Calculations on Rb2VMnF6 in Fm-3m with SCAN yield a maximum spin magnetic moment on a single atom of 4.594 Bohr magnetons. With AK13, we obtain for BaMnSO in P21/m (-1% biaxial strain in the (010) plane) a maximum spin magnetic moment on a single atom of 4.318 Bohr magnetons. With r2SCAN+D3(BJ), we obtain for VClBr<sub>3</sub> in Pmn2<sub>1</sub> (under an applied pressure of 1 GPa) a maximum spin magnetic moment on a single atom of 0.972 Bohr magnetons. Calculations on Mn2CoAl in F-43m with DFT (PBEsol) (remark: doubtful) yield a maximum spin magnetic moment on a single atom of 2.400 Bohr magnetons. With hybrid DFT (HSE06), we obtain for CrYF<sub>6</sub> in R-3 (-4.5% (0001) biaxial strain) a maximum spin magnetic moment on a single atom of 2.578 Bohr magnetons, a strain energy per atom of 4.356 meV per atom and a mean in-plane stress (negative in compression) of -0.780 GPa. Calculations on NiMg<sub>3</sub>O<sub>4</sub> in Pm-3m (uniaxially strained by +3% along [110], zero transverse strain) with r2SCAN+rVV10 yield a maximum spin magnetic moment on a single atom of 1.579 Bohr magnetons, a strain energy per atom of 8.707 meV per atom and a σ<sub>uniaxial</sub> (tensile > 0) of 9.888 GPa. Calculations on AlMnAgTe<sub>3</sub> in Cm with PBEsol+SOC (remark: not the ground state) yield a maximum spin magnetic moment on a single atom of 4.220 Bohr magnetons and a maximum absolute site-resolved orbital moment m<sub>orb</sub> of 0.027 Bohr magnetons. With DFT (PBEsol), we obtain for rhombohedral FeBiO<sub>3</sub> in R3c (under uniaxial strain of -0.5% in the [0001] direction) a maximum spin magnetic moment on a single atom of 3.517 Bohr magnetons, a strain energy per atom of 0.117 meV per atom and a σ<sub>uniaxial</sub> (tensile > 0) of -0.609 GPa. Experimentally, unstrained FeBiO3 (R3c) has an ordered moment of 3.8 μB (for Fe, approximate). With DFT (r2SCAN), we obtain for BaNi3O4 in Cmmm a maximum spin magnetic moment on a single atom of 1.200 Bohr magnetons. With MGGAC, we obtain for RuLaBa<sub>2</sub>O<sub>6</sub> in R-3 (remark: not the ground state) a maximum spin magnetic moment on a single atom of 2.238 Bohr magnetons. As measured, RuLaBa2O6 (P-1) has an ordered moment of 1.96 μB (powder, for Ru, neutron diffraction). With PBE0-1/3, we obtain for MnSr<sub>2</sub>TeO<sub>6</sub> in I4/m (remark: not the ground state) a maximum spin magnetic moment on a single atom of 4.582 Bohr magnetons. Calculations on ReNb<sub>2</sub>ZrS<sub>8</sub> in P3m1 (+1.6% (0001) biaxial strain, out-of-plane dimension fixed) with vdW-DF (remark: doubtful: a missing or small moment may come from starting with too little spin, or none) yield a maximum spin magnetic moment on a single atom of 0.006 Bohr magnetons. With hybrid DFT (HSE06), we obtain for Li2MnSnSe4 in I-4, no. 82 a maximum spin magnetic moment on a single atom of 4.536 Bohr magnetons. With DFT (PBEsol), we obtain for xenotime-type GdAsO<sub>4</sub> a maximum spin magnetic moment on a single atom of 6.883 Bohr magnetons. Calculations on MnTiTe<sub>4</sub> in P-3m1 (strained +2.25% in shear between [11-20] and [0001]) with HSE03 yield a maximum spin magnetic moment on a single atom of 3.956 Bohr magnetons. With r2SCAN+SOC, we obtain for ordered EuSe<sub>0.25</sub>Te<sub>0.75</sub> in R-3m a maximum spin magnetic moment on a single atom of 6.525 Bohr magnetons and a maximum absolute site-resolved orbital moment m<sub>orb</sub> of 0.202 Bohr magnetons. Calculations on Sr2LaFeO6 in Fm-3m (on the lattice of Ba2LaFeO6) with hybrid DFT (HSE06) yield a maximum spin magnetic moment on a single atom of 2.900 Bohr magnetons. With r2SCAN+rVV10, we obtain for Ga<sub>2</sub>CoSe<sub>4</sub> in I-42m (-1.5% (001) biaxial strain) a maximum spin magnetic moment on a single atom of 2.366 Bohr magnetons, a strain energy per atom of 2.893 meV per atom and a mean in-plane stress (negative in compression) of -1.356 GPa. Calculations on RhBaSbO<sub>6</sub> in P312 with DFT (LDA) yield a maximum spin magnetic moment on a single atom of 1.021 Bohr magnetons. With hybrid DFT (HSE06), we obtain for Cu2SiO4 in I-42d (-0.8% biaxial strain in the (001) plane) a maximum spin magnetic moment on a single atom of 0.809 Bohr magnetons, a strain energy per atom of 0.793 meV per atom and a mean in-plane stress (negative in compression) of -1.375 GPa. With DFT (LDA), we obtain for RuSrTeO<sub>6</sub> in P312 (under uniaxial strain of -2.4% in the [0001] direction) a maximum spin magnetic moment on a single atom of 1.398 Bohr magnetons. With DFT (r2SCAN), we obtain for VMg<sub>3</sub>O<sub>4</sub> in P2/c a maximum spin magnetic moment on a single atom of 2.291 Bohr magnetons. Calculations on MnMgC<sub>2</sub>O<sub>6</sub> in R-3 (-0.5% (10-10) biaxial strain) with SOGGA11 yield a maximum spin magnetic moment on a single atom of 4.599 Bohr magnetons. Calculations on Cd2MnI6 in P-31m with hybrid DFT (HSE06) yield a maximum spin magnetic moment on a single atom of 4.544 Bohr magnetons.